DFT results

In experiments on Fe (Im-3m), the volume is 11.73 Å³/atom (diffraction). Within GGA-PBE, iron (Fe) [I4/mmm] is found to have an atomic volume of 11 A^3/atom.